Calculated properties

Y2MnFeO6 [Fm-3m], at the lattice parameters of La2MnFeO6; PBE; density of states N(E) averaged over approximately E_F ± 0.2 eV: 0.274 states/eV per atom; spin polarization around the Fermi energy: -99.60 %; maximum site-projected spin moment: 3.439 Bohr magnetons
Cd2SeTe [R3m], -3% biaxial strain in the (0001) plane; PBEsol; lattice constant a: 4.317 Å; lattice parameter c: 22.38 Å; density: 5.948 g/cm^3; mean nearest-neighbour (NN) spacing: 2.658 Å; minimum distance from Te to its nearest neighbors: 2.750 Å; maximum first-shell Te–neighbour separation r_max: 2.796 Å
cinnabar (mercuric sulfide), -2.25% biaxial strain in (10-10), no Poisson relaxation; PBEsol+D3(BJ); softest optical mode frequency at q = 0 (negative if unstable): 59.42 cm⁻¹
rock-salt TaC [Fm-3m]; PBE; mean atomic volume: 11.1 Å3/atom [measured: volume = 11.04 Å³/atom (diffraction)]
TiMo2 [I4/mmm]; PBEsol; density of states N(E) averaged over approximately E_F ± 0.2 eV: 0.767 states/eV per atom; average electron speed at the Fermi level: 4.996 10⁵ m/s; direction-averaged Drude plasma frequency: 6.367 eV; ħω_p,ab: 7.090 eV; intraband plasma energy for polarisation parallel to the c axis: 4.588 eV; (ρλ)_avg over directions: 7.424 10⁻¹⁶ Ω m²
HfFeSn [Pnma]; PBE; enthalpy of formation: -0.22 eV atom⁻¹
TaNbCN [Cm], Cm site ordering, fraction of unlike pairs = 75%; PBEsol; density of states N(E) averaged over approximately E_F ± 0.4 eV: 0.505 states/eV per atom
AgAlSeTe [Cc], -1.2% biaxial strain in the (001) plane; PET-OMAD-S (machine-learned potential); mean atomic volume: 26.7 Å3/atom
low quartz (silicon dioxide); MACE-MPA-0+D3(BJ) (machine-learned potential); mean atomic volume: 12.6 Å3/atom [measured: volume = 12.54 Å³/atom (diffraction)]
TaSb2PO10 [Amm2]; PBEsol; mean atomic volume: 14.7 Å3/atom
Sb4Se3Te3, isolated sheet; HSE06@PBE; ionisation energy: 5.24 eV
Cd2PI [R3m], under biaxial strain of -1.5% in the (0001) plane; PBE+D3(BJ); strain-induced change in total energy: 4.848 meV per atom; mean in-plane stress σ_∥ (positive = tensile): -1.548 GPa
Si8C7Ge [Pm], +0.5% biaxial strain in the (001) plane; PET-OMAD-S (machine-learned potential); mean atomic volume: 11.5 Å3/atom
Ni6CrO8 [R-3m]; PBE+U; mean atomic volume: 9.9 Å3/atom
Heusler Ni2MnSn [Fm-3m], under biaxial strain of -2.25% in the (111) plane; PBE; net spin moment: 1.01 Bohr magnetons per atom [measured: unstrained Ni2MnSn (L21, Fm-3m): saturation moment per atom = 1.05 μB (spontaneous magnetisation at 4.2 or 5 K)]
NaLa2FeO6 [R-3]; LDA; net spin moment: 0.30 Bohr magnetons per atom
diopside (CaMgSi2O6) [C2/c], -1.5% uniaxial strain along [010]; PET-OMat-S (machine-learned potential); mean atomic volume: 11.3 Å3/atom [measured: unstrained CaMgSi2O6 (C2/c): volume = 10.98 Å³/atom (diffraction)]
WS2 [P63/mmc], +3% uniaxial strain along [1-100]; PET-OMat-S+D3(BJ) (machine-learned potential); mean atomic volume: 18.0 Å3/atom [measured: unstrained WS2 (P63/mmc): volume = 17.68 Å³/atom (diffraction)]
MoReP2Cl2 [Cm]; PBE+D3(BJ); enthalpy of formation: -0.14 eV atom⁻¹
Bi2RuVO6 [P4/mmm], at 4 gigapascals; PBEsol+U+D3(BJ) (remark: doubtful); density of states N(E) averaged over approximately E_F ± 0.2 eV: 0.418 states/eV per atom; spin polarization around the Fermi energy: 64.99 %; maximum site-projected spin moment: 1.241 Bohr magnetons
Hf4WC5 [R-3m], -0.5% biaxial strain in the (0001) plane; PBEsol; density of states N(E) averaged over approximately E_F ± 0.2 eV: 0.199 states/eV per atom; strain-induced change in total energy: 0.969 meV per atom; mean in-plane stress σ_∥ (positive = tensile): -2.863 GPa
Ga2PSb [P3m1]; PET-OMat-S (machine-learned potential); mean atomic volume: 25.4 Å3/atom
InAlCdO4 [R3m]; SevenNet-l3i5 (machine-learned potential); bulk modulus B: 151 GPa
MoTi2Se6 [C2/m], at the lattice parameters of MoSn2Se6; LDA; calculated energy band gap: 0.00 eV
HfZrTi2Se8 [P3m1], under biaxial strain of +2% in the (0001) plane; rev-vdW-DF2; mean atomic volume: 23.8 Å3/atom
SbBN2 [P3m1]; PET-OMAD-S (machine-learned potential); softest optical mode frequency at q = 0 (negative if unstable): 169.6 cm⁻¹
NiInSn [F-43m]; PET-OMat-S (machine-learned potential); mean atomic volume: 20.2 Å3/atom
RuAl2 [I4/mmm]; LDA (remark: without LO-TO splitting); highest phonon wavenumber at q = 0 (without LO–TO splitting): 456 cm⁻¹
Al4PAs3 [I-42m]; r²SCAN; m_e*: 0.31 m0
Li5Co2Mn5O12 [C2]; PBE+U; lattice constant a: 5.205 Å; lattice constant b: 8.998 Å; lattice parameter c: 9.865 Å; interaxial angle β in the conventional cell: 100.5 deg
PdCuAuSn [Pmm2], at the lattice parameters of PdCuNiSn; PBEsol; density of states N(E) averaged over approximately E_F ± 0.2 eV: 0.324 states/eV per atom
Mg4TiN4 [P-43m], on the lattice of Mg4ZrN4; HSEsol; calculated energy band gap: 3.24 eV